DFT results

- tetragonal SbSeU (space group #129): DFT-PBEsol electronic density of states near the Fermi level (within about 0.2 eV) 2.054 states/eV per atom, electron spin polarization in an energy window around E_F 86.54 %, maximum local spin moment 2.233 μ_B; vs measured: ordered moment 1.5 μB (ZrSiS type, for U)
- RbSiH3 (space group P21/m), neutral H vacancy (site 2 of 2), 30-atom cell: DFT-PBEsol cell spin magnetic moment 1 μ_B, maximum local spin moment 0.061 μ_B
- Ag3PSe4 (space group I-42m): r²SCAN+D4 photon energy at which the absorption coefficient reaches 10 μm⁻¹ 1.652 eV, reflectance (589 nm) 26.12 %, refractive index at a wavelength of 589 nm 2.776, 589 nm extinction coefficient 0.880, refractive index at a wavelength of 193 nm 1.972, 193 nm extinction coefficient 1.538
- tetragonal BaGe6Ir4 (space group #121), (001) surface, 4.5 Å thin film: HSE12 (remark: doubtful: it includes the strain energy of another functional's geometry) surface energy 1.39 J/m^2
- Chevrel-phase Mo3Se4, tellurium-for-selenium substitution (3-fold site), substitution level 1/16: DFT (LDA) theoretical widest gap in the density of states around E_F 1.046 eV, theoretical energy of the lowest unoccupied state relative to the highest occupied state 0.016 eV; vs measured: undoped Mo3Se4 (Chevrel phase, R-3): band gap 0 eV (a metal, no gap)
- orthorhombic GaLa2Ni2 (space group #65), (110) surface, 11.3 Å thin film: r²SCAN+SOC work function 2.41 eV
- tetragonal AuCa5Zn4 (space group #123): DFT (r2SCAN) a-axis length 3.629 Å, unit-cell parameter c 18.41 Å
- monoclinic HfS2Se2Ta (space group #8): rVV10 electronic density of states near the Fermi level (within about 0.4 eV) 0.353 states/eV per atom
- rhombohedral MoSe4W (space group #160), neutral tungsten-on-molybdenum antisite defect, vs. pure elements, 24 atoms/cell: DFT (LDA) (remark: doubtful: it includes the strain energy of another functional's geometry) formation energy 0.47 eV
- Zr4NiGe (space group I422): PET-OMat-S (machine-learned potential) ΔH_f -0.48 eV per atom
- orthorhombic HgMgS2 (space group #26): hybrid DFT (HSE06) ΔH_f -0.88 eV per atom
- rhombohedral As3Bi (space group #166), (0001) surface, 11.0 Å thin film: v2-sregTM (remark: doubtful) work function 4.48 eV
- Mg2LaCo9 (space group C2/m), neutral Mg vacancy, 36-atom cell, from the pure elements: DFT-PBEsol formation energy 2.82 eV
- kesterite copper zinc germanium sulfide (space group #82), ruthenium-for-zinc substitution, substitution level 1/4: DFT (r2SCAN) a-axis length 5.289 Å, unit-cell parameter c 10.59 Å, mean distance between the dopant and its 4 nearest neighbours 2.307 Å, relative change in mean atomic volume -0.060 %
- tetragonal Al5CoY (space group #123): DFT (LDA) (remark: doubtful: it includes the strain energy of another functional's geometry) ΔH_f -0.52 eV per atom
- monoclinic BiBr5Sr4 (space group #12): HISS+SOC electron band mass 0.30 m0
- monoclinic Cu6MnPt2 (space group #12), (100) surface, 15.8 Å thin film: DFT (r2SCAN) (remark: not the ground state) net magnetic moment μ 0.49 μ_B/atom
- Zn2Cr3GaSe8 (space group R-3m): r²SCAN+rVV10 (remark: not the ground state) theoretical widest gap in the density of states around E_F 0.522 eV, theoretical energy of the lowest unoccupied state relative to the highest occupied state 0.522 eV
- monoclinic LaLi2Te4Y (space group #10), neutral lithium-on-yttrium antisite defect, simulation box of 32 atoms: MS-B86bl (remark: doubtful: the moment doesn't fit the electron count, so bands are partly filled on this k-mesh) theoretical widest gap in the density of states around E_F 1.295 eV, theoretical energy of the lowest unoccupied state relative to the highest occupied state 0.000 eV
- monoclinic BaCs2S4Th (space group #10), neutral missing cesium atom (site 1 of 2), vs. pure elements, 32 atoms/cell: PET-OMat-S+D3(BJ) (machine-learned potential) formation energy 2.59 eV
- tetragonal Al2CoMn2Ni2Pt (space group #115), cadmium-for-manganese substitution, substitution level 1/8: DFT-PBEsol electronic density of states near the Fermi level (within about 0.4 eV) 0.531 states/eV per atom, electron spin polarization in an energy window around E_F 2.99 %, cell spin magnetic moment 29.45 μ_B, maximum local spin moment 3.221 μ_B
- tetragonal Ir4Zn5 (space group #139), (110) surface, 5.6 Å thin film: hybrid DFT (HSE06) theoretical band gap 0.00 eV
- tetragonal Au8Pd (space group #139), (110) surface, 18.2 Å thin film: DFT-PBEsol work function 5.28 eV
- tetragonal BiCa (space group #123), (110) surface, 10.5 Å thin film: BEEF-vdW (remark: doubtful) electronic density of states near the Fermi level (within about 0.2 eV) 0.340 states/eV per atom
- triclinic silver dichromate (Ag2Cr2O7) (space group #2), tungsten-for-chromium substitution (site 1 of 2), substitution level 1/8: DD-r²SCANH+SOC (remark: doubtful: the cells may differ in a second way, such as a distortion that only some of them made, so their differences needn't come from the stated change) theoretical widest gap in the density of states around E_F 2.536 eV, theoretical energy of the lowest unoccupied state relative to the highest occupied state 2.536 eV
- cubic Ag3KSe4Zr (space group #215): MS-PBEl cell volume per atom 30.9 Å³ per atom
- monoclinic Pt2S10Sn3 (space group #12): r²SCAN+D3(BJ) average interlayer spacing 5.821 Å
- orthorhombic La6PtZn5 (space group #65): hybrid DFT (HSE06) (remark: doubtful: it includes the strain energy of another functional's geometry) ΔH_f -0.48 eV per atom
- CdAs2 (space group I4122): r²SCANh theoretical widest gap in the density of states around E_F 1.078 eV, theoretical energy of the lowest unoccupied state relative to the highest occupied state 1.078 eV; vs measured: band gap 0.99 eV (300 K, optical absorption)
- trigonal AsGa6P3Sb2 (space group #156), neutral missing antimony atom (site 2 of 2), vs. pure elements, 36 atoms/cell: mBEEF (remark: doubtful: it includes the strain energy of another functional's geometry) formation energy 2.29 eV
- monoclinic CrLa2O6 (space group #15), (001) surface, 4.0 Å thin film: BEEF-vdW E_vac − E_VBM 5.75 eV
- monoclinic HfTe4Ti (space group #10), bismuth-for-hafnium substitution, substitution level 1/4: TASK electronic density of states near the Fermi level (within about 0.4 eV) 0.222 states/eV per atom